DFT results

[Boltzmann equation in r²SCAN] orthorhombic CaHfO3 in Pnma: proportion of κL due to wave-like phonon tunnelling at 300 K (Boltzmann equation, r2SCAN) = 10.00 %, κL anisotropy (max/min) at 300 K from the r²SCAN phonon BTE = 1.17, κ_lat along the lowest-conductivity axis (T = 300 K, BTE, r²SCAN) = 4.47 W/mK, mean relative phonon linewidth at 300 K (BTE, r2SCAN) = 2.30 %, κl,avg at T = 300 K (r²SCAN) = 4.91 W/mK
[Boltzmann equation in r²SCAN] BaTa2O6 in P-31m: proportion of κL due to wave-like phonon tunnelling at 300 K (Boltzmann equation, r2SCAN) = 8.34 %, κL anisotropy (max/min) at 300 K from the r²SCAN phonon BTE = 2.08, lowest directional κL at 300 K (r2SCAN) = 1.81 W/mK, mean relative phonon linewidth at 300 K (BTE, r2SCAN) = 2.92 %, κl,avg (300 K, phonon BTE, r2SCAN) = 3.12 W/mK
[Boltzmann equation in r²SCAN+rVV10] PdTeBr2 in P-1: proportion of κL due to wave-like phonon tunnelling at 300 K (Boltzmann equation, r2SCAN) = 5.00 %, κL anisotropy (max/min) at 300 K from the r²SCAN phonon BTE = 3.60, κ_lat along the lowest-conductivity axis (T = 300 K, r2SCAN+rVV10) = 0.72 W/mK, mean relative phonon linewidth at 300 K (dispersion-corrected r2SCAN) = 2.0 %, κl,avg (300 K, phonon BTE, r2SCAN) = 1.62 W/mK
[Boltzmann equation in r²SCAN+rVV10] argutite (GeO2): proportion of κL due to wave-like phonon tunnelling at 300 K (Boltzmann equation, r2SCAN) = 1.00 %, κL anisotropy (max/min) at 300 K from the r²SCAN phonon BTE = 1.55, κ_lat along the lowest-conductivity axis (T = 300 K, BTE, r²SCAN) = 41.86 W/mK, mean relative phonon linewidth at 300 K (BTE, r2SCAN) = 0.80 %, κl,avg (300 K, phonon BTE, r2SCAN) = 49.60 W/mK; vs expt.: GeO2 (P42/mnm): thermal conductivity = 52.9 W/(m K) (film, 1100 nm, along c, 300 K, time-domain thermoreflectance)